Formula	Symmetry	System	Theory	Volume [Å3/atom]	expt.
monoclinic Cd6S3Se2Te	Cm	-0.5% isotropic strain within the (001) plane	PBE	28.7	-
tetragonal Al5Ti3	P4/mmm	-	revTPSS	15.6	-
L10 FeNi	P4/mmm	at 10 GPa	PBEsol	10.3	FeNi (P4/mmm) at ambient pressure: volume 11.49 Å³/atom (diffraction)
rhombohedral IrNiRu2Si8	R3m	-	r²SCAN	14.5	-
orthorhombic AuGaSeTe	I2_12_12_1	-	r²SCAN	27.3	-
InGaSb2N4	R3m	-	PET-OMAD-S (machine-learned potential)	15.3	-
GeBi2Te4	R3m	+3% biaxial strain in the (0001) plane	optB88-vdW	35.7	unstrained GeBi2Te4 (R-3m): volume 29.61 Å³/atom (diffraction)
δ-Ga3Ni5	-	uniaxial [100] strain of +3%	PET-OMat-S (machine-learned potential)	12.0	unstrained Ga3Ni5 (Cmmm): volume 11.92 Å³/atom (diffraction)
orthorhombic Si4TiW	Amm2	-3.6% isotropic strain within the (001) plane	r²SCAN	13.7	-
monoclinic Br6PbSi	C2	-	PBE+D3(BJ)	32.7	-
cubic lead titanate	Pm-3m	relaxed from Pmmm	PBE	12.5	PbTiO3 (P4mm): volume 12.66 Å³/atom (90 K, diffraction)
trigonal GaInNSb	P3m1	+1% isotropic strain within the (0001) plane	PBE	23.0	-